Calculated properties

Within DFT (r2SCAN), a neutral missing Pt atom in hexagonal RuPt (space group P-6m2) (36-atom cell) is found to have an average outward relaxation of the first-neighbor shell around the defect of -0.070 Å and a largest host-atom relaxation distance of 0.094 Å.

Within DFT (PBEsol), tetragonal CaCuAl (space group I4/mmm) (remark: without LO-TO splitting) is found to have a highest Γ-point phonon frequency of 344 cm-1.

A neutral Rh-on-Co antisite in tetragonal Rh2CoAl4 (space group P4/mmm) (28-atom cell, from the pure elements) was studied in hybrid DFT (HSE06) (remark: doubtful: it includes the strain energy of another functional's geometry), where its E_f equals -1.9 eV.

Within DFT (PBEsol), Hf at the Zr position (11-fold site) in trigonal Zr6AuBi2 (space group P31m) (1 in 18) is found to have an average DOS within approximately ±0.4 eV of the Fermi level of 0.732 states/eV per atom.

Within DFT (r2SCAN), triclinic Sc7Ga5Ge6O30 (space group P1) is found to have an average distance from Ga to its 6 nearest neighbors of 2.020 Å.

Ag4Co3IrTe8 (space group R-3m) was studied in DFT (PBEsol), where its cell volume per atom equals 25 Å^3/atom.

monoclinic Ca2PtAs2 (space group C2/m) was studied in DFT-LDA (remark: doubtful: it includes the strain energy of another functional's geometry), where its E_form equals -1.0 eV per atom.

Within rev-vdW-DF2, cubic HfPdAgAl (space group F-43m) is found to have an E_form of -0.5 eV per atom.

cubic tellurium (Te) (space group Pm-3m) was studied in DFT (PBEsol), where its cell volume per atom equals 31 Å^3/atom. In experiments on Te (P3121), the volume is 34.00 Å³/atom (diffraction).

A (11-20)-oriented surface of trigonal BaGaSnH (space group P3m1) (9.0 Å film) was studied in DFT (PBEsol), where its surface formation energy equals 0.7 J/m².

Within TM, a neutral missing Ga atom (next to 3 As and 1 Sb) in rhombohedral In4Ga3As6Sb (space group R3m) (42-atom cell) is found to have a calculated electronic gap between occupied and empty levels of 0.000 eV.

Within DFT (r2SCAN), P at the S position (site 2 of 3) in orthorhombic Cd3HgS3Te (space group Pmm2) (1 in 12) is found to have an a of 4.303 Å, a length of lattice vector b of 4.194 Å, a lattice parameter c of 12.27 Å, an average bond length at the dopant site (4 nearest neighbors) of 2.469 Å and a volumetric strain based on volume per atom of -0.206 %.